Relaxed structures from a DFT study of Fe on Mg's site in MgO (Fm-3m)

They can include metastable forms and reference structures, such as a clean host or a free molecule. Learned potentials proposed many of the starting structures, and made any amorphous part.

A periodic cell (FeMg38O39, charge +2, net moment 2 μB), relaxed in DD-RSH-CAM with forces of up to 0.11 eV/Å left:
78
Lattice="-6.306 4.204 6.306 -6.306 -6.306 4.204 6.306 4.204 6.306" pbc="T T T"
O 0.001 0 1.933
O -2.093 -2.096 2.09
Mg -2.113 -0.001 2.123
Mg -4.19 -4.181 4.198
O -4.223 -2.108 4.201
Mg -2.109 -2.104 4.19
Mg -4.196 0.007 4.2
O -2.082 -0.003 4.195
O -4.209 2.107 4.207
Mg -2.105 2.101 4.199
O 0 2.08 4.197
Mg 2.106 2.102 4.2
Mg 0.002 0.003 4.264
Mg -6.305 -4.197 6.316
O -4.208 -4.213 6.294
O -6.306 -2.126 6.287
Mg -4.198 -2.113 6.3
O -2.083 -2.103 6.305
Mg -6.303 -0.067 6.306
O -4.22 0.002 6.3
Mg -2.106 -0.003 6.31
O 0.003 -0.017 6.324
Mg -4.192 2.075 6.303
O -2.115 2.12 6.303
Mg 0 2.094 6.311
O 2.116 2.121 6.304
O -6.305 2.265 6.302
O -4.429 4.202 6.302
Mg -2.021 4.202 6.303
O -8.42 -2.105 8.425
Mg -6.304 -2.112 8.398
O -4.188 -2.105 8.423
Mg -2.112 -2.104 8.377
Mg -8.414 -0.001 8.404
O -6.308 0.003 8.382
Mg -4.201 -0.001 8.405
O -2.097 -0.01 8.41
Mg -0.001 0.01 8.395
Mg -6.303 2.088 8.412
O -4.207 2.108 8.397
Mg -2.103 2.1 8.402
O 0.003 2.095 8.425
Mg 2.11 2.099 8.403
Mg -4.192 4.203 8.43
O -2.115 4.204 8.384
Mg 0 4.21 8.41
O 2.116 4.204 8.383
O -6.305 -2.104 10.506
Mg -4.284 -2.104 10.505
O -1.876 -2.104 10.505
O 0.002 -0.166 10.506
O -8.419 -0.023 10.503
Mg -6.304 0.004 10.497
O -4.188 -0.022 10.504
Mg -2.112 0.024 10.504
O -6.307 2.115 10.483
Mg -4.198 2.101 10.497
O -2.084 2.096 10.507
Mg 0 2.166 10.501
O -4.22 4.201 10.502
Mg -2.106 4.212 10.507
O 0.002 4.224 10.52
O -2.096 6.312 10.513
Mg 0.001 6.295 10.491
Mg -6.305 2.095 12.542
Mg -8.41 -0.003 12.607
O -6.305 0.018 12.611
Mg -4.199 -0.003 12.608
O -2.096 -0.009 12.6
O -4.222 2.101 12.612
Mg -2.107 2.091 12.607
Mg -4.195 4.202 12.617
O -2.081 4.207 12.606
Mg -2.113 6.279 12.609
Mg -4.191 2.1 14.685
O -4.211 4.194 14.717
O -6.304 2.098 14.874
Fe -6.306 2.101 16.811

A periodic cell (FeMg38O39, charge +2, net moment 4 μB), relaxed in DD-RSH-CAM with forces of up to 0.16 eV/Å left:
78
Lattice="-6.306 4.204 6.306 -6.306 -6.306 4.204 6.306 4.204 6.306" pbc="T T T"
O 0.009 0.002 2.004
O -2.095 -2.099 2.093
Mg -2.134 -0.001 2.139
Mg -4.191 -4.116 4.198
O -4.214 -2.096 4.2
Mg -2.099 -2.096 4.193
Mg -4.199 -0.002 4.199
O -2.089 0.002 4.206
Mg -0.003 0.004 4.238
O -4.208 2.113 4.214
Mg -2.104 2.105 4.201
O 0.002 2.092 4.197
Mg 2.105 2.104 4.201
Mg -6.305 -4.186 6.322
O -4.208 -4.219 6.287
O -6.308 -2.116 6.292
Mg -4.201 -2.104 6.301
O -2.09 -2.108 6.295
Mg -6.308 -0.041 6.307
O -4.211 -0.009 6.3
Mg -2.096 -0.01 6.308
O 0 -0.011 6.313
Mg -4.195 2.01 6.303
O -2.123 2.136 6.301
Mg 0.021 2.089 6.301
O 2.111 2.103 6.303
O -6.296 2.198 6.305
O 4.25 4.202 6.302
Fe 6.178 4.201 6.302
O -8.426 -2.103 8.439
Mg -6.283 -2.103 8.392
O -4.193 -2.106 8.405
Mg -2.132 -2.105 8.362
Mg -8.412 -0.003 8.408
O -6.307 0.001 8.395
Mg -4.203 -0.003 8.407
O -2.1 -0.007 8.409
Mg -0.002 0.018 8.383
Mg -6.303 2.08 8.425
O -4.205 2.115 8.391
Mg -2.101 2.102 8.399
O 0.005 2.097 8.412
Mg 2.108 2.102 8.399
O -2.123 4.202 8.368
Mg 0.021 4.202 8.415
O 2.11 4.204 8.401
Mg -4.195 4.204 8.494
O -10.631 -2.103 10.505
Mg -8.223 -2.103 10.506
O -6.262 -2.104 10.506
Mg -4.22 -2.104 10.505
O 0.014 -0.102 10.502
O -8.426 -0.037 10.506
Mg -6.283 0.01 10.506
O -4.193 -0.004 10.503
Mg -2.132 0.039 10.504
O -6.309 2.109 10.494
Mg -4.203 2.1 10.506
O -2.091 2.106 10.501
Mg -0.005 2.139 10.5
O -4.21 4.201 10.514
Mg -2.096 4.21 10.514
O 0 4.214 10.515
O -2.098 6.309 10.511
Mg 0 6.284 10.485
Mg -8.409 -0.007 12.607
O -6.304 0.006 12.61
Mg -4.2 -0.006 12.606
O -2.097 -0.007 12.602
Mg -6.31 2.095 12.569
O -4.212 2.102 12.6
Mg -2.098 2.093 12.599
Mg -4.199 4.203 12.607
O -2.088 4.196 12.612
Mg -2.134 6.263 12.609
Mg -4.191 2.099 14.619
O -4.21 4.187 14.722
O -6.293 2.096 14.804
